We ran PET-OMat-S (machine-learned potential) on Sc4ZrAg5 [P4/mmm] (remark: without LO-TO splitting) and found that its highest optical phonon frequency at Γ is 197 1/cm. Experiment gives unstrained MgSiN2 (wurtzite-derived orthorhombic, Pna21) a highest zone-centre phonon of 1026 cm⁻¹ (powder, Raman). We ran DFT-PBEsol on chalcopyrite MgSiN2 ((001) in-plane biaxial strain of -1.2%) (remark: without LO-TO splitting) and found that its highest optical phonon frequency at Γ is 870 1/cm. When Pb2MgZnSe4 [Pm] is calculated with PET-OMat-S (machine-learned potential) (remark: without LO-TO splitting), the highest optical phonon frequency at Γ is 282 1/cm. We ran PET-OMat-S (machine-learned potential) on Mo2Ag2CoAl3 [P4mm] (remark: without LO-TO splitting) and found that its highest optical phonon frequency at Γ is 368 1/cm. We ran PET-OMAD-S (machine-learned potential) on Mg3SeTe2 [P-3m1] (remark: without LO-TO splitting) and found that its highest optical phonon frequency at Γ is 277 1/cm. We ran MACE-MPA-0 (machine-learned potential) on Ti4IrAl5 [P4/mmm] (remark: without LO-TO splitting) and found that its highest optical phonon frequency at Γ is 338 1/cm. We ran PET-OMat-S (machine-learned potential) on In3GaS4Te2 [Cm] (remark: without LO-TO splitting) and found that its highest optical phonon frequency at Γ is 361 1/cm. When CuBiO2 [P63/mmc] is calculated with MACE-MPA-0 (machine-learned potential) (remark: without LO-TO splitting), the highest optical phonon frequency at Γ is 604 1/cm. As measured, C10H10Fe (P21/c) at ambient pressure has a highest zone-centre phonon of 3101 cm⁻¹ (single crystal, 295 K, ATR-FTIR). When C10H10Fe [P21/c] (at 1 GPa) is calculated with rVV10 (remark: without LO-TO splitting), the highest optical phonon frequency at Γ is 3178 1/cm. We ran DFT-PBEsol on Pt3Se4 [C2/m] (remark: without LO-TO splitting) and found that its highest optical phonon frequency at Γ is 216 1/cm. We ran rVV10 on C26H10F4S4 [P21/c] (0.5 GPa) (remark: without LO-TO splitting) and found that its highest optical phonon frequency at Γ is 3155 1/cm. We ran DFT-r2SCAN on Li2ZnSiTe4 [I-4] (remark: without LO-TO splitting) and found that its highest optical phonon frequency at Γ is 355 1/cm.